DFT results

r²SCAN gives Ag2CdSnS2Se2 (space group No. 42) an average electron effective mass of 0.08 mₑ.
HSE12s+SOC predicts that In3GaAlSb5 (space group No. 160) (remark: doubtful: the gap is so narrow that the bands may be crossed or inverted) has a calculated direct band gap of 0.134 eV.
PBEsol+SOC gives Rh8CoNi (space group No. 10) a net spin moment of 0.28 Bohr magnetons per atom.
HISS predicts that Sr2MgZn (space group No. 123) ([100], [001] shear strain component = +2.25%) has a min. optical phonon freq. at Γ (imag. as negative) of 75.62 1/cm.
In experiments on VPt2 (Immm), the volume is 14.39 Å³/atom (diffraction). SG4 predicts that MoPt2-type VPt2 has a volume of 14.1 A^3/atom.
GGA-PBEsol predicts that TaWNb (space group Amm2) (remark: without LO-TO splitting) has a highest Γ-point phonon frequency of 232 1/cm.
GGA-PBEsol predicts that La6ZnCd3 (space group No. 38) has an isotropic aggregate V_P of 2.953 km s⁻¹, a polycrystalline transverse sound velocity of 1.639 km s⁻¹ and an elastic-constant Debye temperature T_D of 177.7 K.
GGA-PBEsol gives Mn2As7P (space group No. 1) a calculated band-gap energy of 0.00 eV.
LDA gives Lu3C2 (space group No. 164) a DOS near E_F (about ±0.2 eV) of 0.561 states/eV per atom.
r²SCAN predicts that Ni5Pt3Al2 (space group Pm) has a ΔH_f of -0.42 eV/atom.
SOGGA predicts that GaAlBiSb (space group No. 9) (remark: without LO-TO splitting) has a highest Γ-point phonon frequency of 307 1/cm.
GGA-PBEsol gives Na2HgSe2 (space group I4/mmm) a static k value of 7.8.
PET-MAD-S 1.6 (machine-learned potential) gives Fr2CsScF6 (space group I4/m) a frequency of the highest optical mode at Γ in the computed cell of 500.0 1/cm.
r²SCAN gives In2PAs (space group P3m1) (+1.2% biaxial strain in the (0001) plane) a min. optical phonon freq. at Γ (imag. as negative) of 38.95 1/cm.
GGA-PBEsol gives Li3Ta2BiO9 (space group P-3m1) an average electron effective mass of 0.53 mₑ.
GGA-PBEsol predicts that Sr4TeSI2 (space group No. 10) has a volume of 33.1 A^3/atom.
r²SCAN gives Zn3S2Se (space group No. 160) (+1.5% (0001) biaxial strain) an a of 3.929 Å, a c of 28.31 Å, a theoretical density of 4.464 g/cm³, an average nearest-neighbor distance of 2.360 Å, a minimum distance from Se to its nearest neighbors of 2.429 Å and a longest Se–X distance (X = first-shell neighbor) of 2.460 Å.
HSE gives AuBiOTe (space group No. 129) a calculated direct band gap of 0.814 eV.
optPBE-vdW predicts that BaAuIn3 (space group No. 107) (-2% (110) biaxial strain) has a DOS near E_F (about ±0.2 eV) of 0.418 states/eV per atom, an E_strain of 5.885 meV atom⁻¹ and an average in-plane stress (σ_xx + σ_yy)/2 (tensile > 0) of -1.524 GPa.
HSE06+D3(BJ) gives TiWS2Te2 (space group P3m1) a volume of 20.5 A^3/atom.
MACE-MPA-0 (machine-learned potential) gives YPt2Cu3 (space group No. 44) a B_0 of 127 GPa.
r²SCAN gives PbP (space group No. 160) a DOS near E_F (about ±0.2 eV) of 0.201 states/eV per atom and an average Fermi velocity of 5.756 10⁵ m/s.
r²SCAN predicts that Ga2AlAsP4 (space group Amm2) (remark: doubtful: two programs disagree under PBEsol) has a c of 10.39 Å.
PET-OMAD-S (machine-learned potential) predicts that silver tetrathiophosphate (space group No. 215) has a G_H of 18.61 GPa, a Hill-averaged Young's modulus of 50.92 GPa, a c11 of 81.42 GPa, a c12 of 55.55 GPa, a c44 of 23.76 GPa and a ν (Hill average) of 0.368.